Calculated properties

The (11-20) surface of MgPbO3 (space group R3c) (5.4 Å film) was studied in PBEsol, where its nearest-neighbor distance averaged over all atoms equals 2.058 Å, its vertical distance between the film's topmost and bottommost nuclei equals 4.514 Å and its min. internuclear distance equals 2.025 Å.
Within vdW-DF-cx, a sheet of As2S3 is found to have an E_vac − E_CBM of 3.41 eV.
Within WC, a (111) slab of MnNi₃ (about 8 Å thick) is found to have a calculated VBM–CBM gap of 0.00 eV.
SnSi3Ge4 (space group P-43m) was studied in PW91, where its formation energy referenced to the F4̄3m phases of SiGe and SnGe equals 38.77 meV per atom.
Within PBEsol, ordered Mg₀.₅Zn₀.₅ (space group No. 38) (remark: doubtful: the cell and its end members may not have kept one structure) is found to have a ΔH_mix from the P63/mmc end members Zn and Mg of -42.35 meV per atom.
A P_Se center in SbSeI (antimony selenide iodide) (space group No. 62) (1 in 8) was studied in PBE+D3(BJ) (remark: doubtful), where its total spin magnetic moment of the cell equals 0.284 Bohr magnetons and its highest spin magnetic moment among all atomic sites equals 0.033 Bohr magnetons.
Within PBE+D3(BJ), a 2D form of ordered GaSe₀.₅S₀.₅ (space group No. 164) (2 layers) is found to have a nearest-neighbor distance averaged over all atoms of 2.409 Å, an out-of-plane distance between the outermost atoms of 12.52 Å and a mean layer spacing of 7.712 Å.
TaNbO₅(100) (space group No. 31) (9.5 Å film) was studied in MACE-MPA-0 (machine-learned potential), where its surface energy equals 0.70 J/m^2.
Within PBEsol, Sn substituting for Ga (site 1 of 2) in InGa2P3 (space group P3m1) (1 in 8) (remark: doubtful) is found to have a ΔE_sub of 1.36 eV.
Within PBE, the (100) surface of CeFeSi (space group P4/nmm) (4.0 Å film) is found to have an E_vac − E_CBM of 3.05 eV.
A neutral Hf vacancy (site 2 of 4) in Hf8C3N5 (space group P-1) (32-atom cell, from the pure elements) was studied in PET-MAD-S 1.6 (machine-learned potential), where its formation energy equals 4.49 eV.
Within r2SCAN, ordered Sn₀.₅Ge₀.₅O₂ (space group No. 3) is found to have a density ρ of 4.365 g/cm^3, a nearest-neighbor distance averaged over all atoms of 1.795 Å, a cell parameter a of 5.117 Å, a b-axis lattice constant of 5.749 Å, a unit-cell parameter c of 9.919 Å and an angle β between the conventional lattice vectors a and c of 93.04 °.
Experiment gives NbAs (I41md) a volume of 17.39 Å³/atom (diffraction). Within PBEsol, NbAs (niobium monoarsenide) (space group No. 109) is found to have an atomic volume of 17.2 Å^3/atom.
Si₂CGe (space group No. 160) was studied in PBE, where its atomic volume equals 15.4 Å^3/atom.
Within PBE, a Sc_In center in ordered In₀.₂₅Al₀.₇₅N (space group No. 6) (1 in 4) is found to have a cell parameter a of 5.205 Å, a b-axis lattice constant of 3.212 Å, a unit-cell parameter c of 5.638 Å, a mean dopant-site bond length (CN = 4) of 2.071 Å and a relative variation of the volume per atom of -0.671 %.
A 2D form of W₃Se₄S₂ was studied in SCAN, where its ionisation energy equals 5.46 eV.